tetragonal Al6IrLa [P4/mmm] | r2SCAN | E_f -0.6 eV atom⁻¹
hexagonal F2HK [P63/mmc] | Hartree-Fock | shear modulus (VRH average) 5.77 GPa | aggregate Young's modulus Y (VRH) 15.87 GPa | single-crystal elastic constant C11 28.44 GPa | single-crystal elastic constant C12 13.78 GPa | single-crystal elastic constant C13 16.34 GPa
monoclinic AuIn5Ni3Sn3 [Cm] | SevenNet-0 (machine-learned potential) | compression modulus 75 GPa
triclinic AlBr4Hg [P-1] | r2SCAN+D3(BJ) | calculated band gap E_g 2.7 eV
CS2 [Pbcn], at 2 GPa | HSE06+BSE | binding energy E_bind of the lowest momentum-direct exciton 1.546 eV
orthorhombic Ge6Si5Sn [C222] | PET-OMat-S (machine-learned potential) | volume 23 Å³ per atom
monoclinic C7H5As [Pc] | rVV10 | E_f 0.2 eV atom⁻¹
Ti5Al [Cmmm], -1.6% biaxial strain in the (001) plane | PET-MAD-S 1.6 (machine-learned potential) | volume 17 Å³ per atom
trirutile F6Li2Ti, under 9 GPa | GW (G₀W₀@HSE06) | calculated minimum direct energy gap 9.592 eV
cubic IrNi7 [Fm-3m], under uniaxial strain of +3% in the [001] direction | PBEsol | volume 11 Å³ per atom
Sn2H2Cl4 [P21/c], at 1.5 GPa | HSE06 | calculated minimum direct energy gap 4.256 eV | direction-averaged hole mass m_h (harmonic mean) 1.394 mₑ
GeS [F-43m] | r2SCAN+rVV10 | volume 27 Å³ per atom; vs expt.: GeS (Pnma): volume = 20.48 Å³/atom (diffraction)
Sr5Bi2OS [P4/mmm] | WC | E_f -1.7 eV atom⁻¹
orthorhombic BiCu2LaO2S2 [Cmm2] | r2SCAN | electron band mass 0.53 mₑ
C4Br6 [C2/m] | rVV10 (remark: doubtful) | electron band mass 1.51 mₑ
orthorhombic NbV5 [Cmmm], under biaxial strain of -1.5% in the (001) plane | PBEsol | near-Fermi-level density of states (DOS, window half-width ≈ 0.2 eV) 1.674 states/eV per atom | strain-induced change in total energy 5.633 meV per atom | mean in-plane stress σ_∥ (positive = tensile) -4.431 GPa
La3CuZrS7 [P63], +1.2% biaxial strain in the (10-10) plane | r2SCAN | direction-averaged hole mass m_h (harmonic mean) 1.738 mₑ | strain-induced change in total energy 1.499 meV per atom | mean in-plane stress σ_∥ (positive = tensile) 0.817 GPa
Nb7Ge [I4/mmm] | PET-OMat-S (machine-learned potential) (remark: without LO-TO splitting) | top zone-centre optical mode 215 cm-1
Cd2V3O8 [C2/m] | TPSS | largest on-site spin moment 0.989 Bohr magnetons
Ag2Zn2AlGaSe6 [P1], -4.5% uniaxial strain along [010] | HSE06 | volume 24 Å³ per atom
tetragonal NbRu3Ta2 [P4/mmm] | WC | near-Fermi-level density of states (DOS, window half-width ≈ 0.2 eV) 0.695 states/eV per atom
orthorhombic GeMnO2 [Cmc21], (010) in-plane biaxial strain of +2%, no out-of-plane cell relaxation | r2SCAN+rVV10 | largest on-site spin moment 4.391 Bohr magnetons | strain-induced change in total energy 4.641 meV per atom | mean in-plane stress σ_∥ (positive = tensile) 2.997 GPa
rhombohedral Al7As6P [R3m], under biaxial strain of +1% in the (0001) plane | PBEsol | electron band mass 0.32 mₑ
monoclinic Au5CoFe3Ni [Pm], same cell size and shape as Fe3Pt5CoNi | PBEsol | average nearest-neighbor distance 2.620 Å | average Au-site bond length (12 nearest neighbors) 2.655 Å
CaRh2O6 [P-31m] | SevenNet-0 (machine-learned potential) (remark: without LO-TO splitting) | top zone-centre optical mode 538 cm-1
Ir3PtAl4 [P2/m] | HSE06 (remark: doubtful: it includes the strain energy of another functional's geometry) | E_f -1.0 eV atom⁻¹
trigonal Cl6HgRbTl [P312], same cell size and shape as CsHgTlCl6 | PET-OMAD-S (machine-learned potential) | compression modulus 11 GPa
BaSn [R-3m] | mBEEF | E_f -0.4 eV atom⁻¹
monoclinic CsGaSe3 [Cc] | PET-OMAD-S (machine-learned potential) (remark: without LO-TO splitting) | top zone-centre optical mode 271 cm-1
orthorhombic RhSn2 [Cmce], +2% uniaxial deformation along [100], cell otherwise fixed | PBEsol+DMFT | largest paramagnetic-state d-shell local moment at long times 0.012 Bohr magnetons | instantaneous d-shell moment (maximum over sites) 1.132 Bohr magnetons | quasi-particle mass in units of the bare band mass 1.040
trigonal C5Nb2Si2Zr [P3m1], ordered, space group P3m1, 30% unlike pairs | BEEF-vdW (remark: doubtful: it includes the strain energy of another functional's geometry) | E_f 0.0 eV atom⁻¹
hexagonal Bi2Mn6Ni [P-62m] | r2SCAN+rVV10 (remark: doubtful) | magnetic moment per atom 0.0 μB/atom